Calculated properties

At the r2SCAN+rVV10 level, TlLi4Br5 (space group I4/m, No. 87) shows a calculated band gap Eg of 3.47 eV.
According to r2SCAN+rVV10, Na2B3O (space group Cmcm) has a formation enthalpy of -0.60 eV atom⁻¹.
At the r2SCAN+rVV10 level, Ba3Na4S5 (space group R-3m, No. 166) shows a formation enthalpy of -1.86 eV atom⁻¹.
At the DFT-PBE level, SmLuO3 (space group P21/m) (remark: 4f moments left out) shows a net magnetization of 0.00 μB per atom.
At the DFT (r2SCAN) level, Fe4Co5Ga (space group P63/mmc) shows a formation enthalpy of -0.15 eV atom⁻¹.
At the r2SCAN+rVV10 level, CaTlI3 (space group Pm-3m, No. 221) shows a mass per unit volume of 4.73 g/cm³, a decomposition energy ΔEd (compound minus competing phases) of 144 meV atom⁻¹ and an E_coh per atom of 3.05 eV atom⁻¹.
According to hybrid DFT (HSE06), indium oxyfluoride (space group P42/m, No. 84) has a calculated minimum direct band gap of 3.29 eV.
According to DFT (r2SCAN), PtEuSi (space group Pnma, No. 62) has a mass per unit volume of 10.60 g/cm³, a decomposition energy ΔEd (compound minus competing phases) of 134 meV atom⁻¹, an E_coh per atom of 5.18 eV atom⁻¹ and a D(EF) of 0.75 per eV per atom.
At the r2SCAN+U level, Li2MnGeO4 (space group Pmn21) shows a calculated minimum direct band gap of 3.02 eV.
At the r2SCAN+U+rVV10 level, Cr3Rb4Cl10 (space group P-1, No. 2) shows a volume per atom of 27.1 Å³/atom.
In experiments on Nb2GeC (P63/mmc), the density is 7.7 g/cm³ (theoretical density from lattice parameters). According to DFT (r2SCAN), niobium germanium carbide MAX phase has a mass per unit volume of 7.82 g/cm³, a decomposition energy ΔEd (compound minus competing phases) of -13 meV atom⁻¹, an E_coh per atom of 6.69 eV atom⁻¹ and a D(EF) of 0.33 per eV per atom.
As measured, LiBr (Fm-3m) has a volume of 20.81 Å³/atom (diffraction). At the DFT (r2SCAN) level, wurtzite lithium bromide shows a volume per atom of 25.0 Å³/atom.
Experimentally, BPO4 (I-4) has a density of 2.807 g/cm³ (tetragonal, X-ray density, hydrothermally grown). At the DFT-PBE level, cristobalite-type boron phosphate (space group I-4, No. 82) shows a mass per unit volume of 2.66 g/cm³ and an E_coh per atom of 5.98 eV atom⁻¹.
At the DFT (r2SCAN) level, GaTcSi (space group P4/nmm, No. 129) shows a net magnetization of 0.00 μB per atom.
At the DFT (r2SCAN) level, indium vanadate-V shows a calculated minimum direct band gap of 1.98 eV.
According to hybrid DFT (HSE06), Ba2PtO2 (space group I4/m) has a calculated minimum direct band gap of 0.72 eV, a mass per unit volume of 7.98 g/cm³ and a decomposition energy ΔEd (compound minus competing phases) of 468 meV atom⁻¹.